DFT results

Compound	Symmetry	Method	Result	measured
Sn3SiO8	R-3	optB88-vdW	calculated smallest direct gap 0.697 eV	-
TeSe	F-43m	revPBE+D3(BJ)	volume 36.6 Å³ per atom	-
GaIn6Te6Se	R3m	PBE	calculated band gap 0.00 eV	-
w-BN	P63mc	PBEsol	formation energy -1.38 eV per atom	formation enthalpy -263.2 kJ/mol (powder, 298.15 K, fluorine bomb calorimetry)